DFT results

formula & symmetry & theory & bulk modulus [GPa] & measured \\
\hline
cyanospinel K₂HgC₄N₄ & - & r²SCAN & 17 & - \\
B2 CsI & - & vdW-DF3-opt2 & 14 & bulk modulus = 12.5 GPa (piston volume) \\
L12 ZrRh3 & Pm-3m & LDA & 256 & - \\
cubic ZrC & - & vdW-DF-cx & 234 & bulk modulus = 206 GPa (298 K) \\
Ir & - & SCAN & 413 & bulk modulus = 355 GPa (fcc) \\
hexagonal CrH & - & vdW-DF-cx & 265 & bulk modulus = 248 GPa (298 K, DAC XRD compression) \\
orthorhombic BeSiN₂ & - & LAK & 231 & - \\
YBCO-124 (Ba2YCu4O8) & - & LDA & 138 & bulk modulus = 108.4 GPa (powder, synchrotron X-ray diffraction in helium at room temperature) \\
tetragonal WBaO₄ & - & PBE+U & 55 & bulk modulus = 57 GPa (scheelite, powder x-ray diffraction under pressure) \\
O3-CoLiO₂ & - & LDA, Reuss's bound, as under hydrostatic pressure & 167 & bulk modulus = 149.2 GPa \\
Cd2SiO4 & Fddd & r²SCAN & 129 & bulk modulus = 119.5 GPa (by diffraction, on a single crystal) \\
Pb₅Ge₃O₁₁ & No. 143 & RPBE & 22 & bulk modulus = 39.44 GPa (trigonal, single crystal, 298 K, Hill average of single-crystal constants, adiabatic, resonance) \\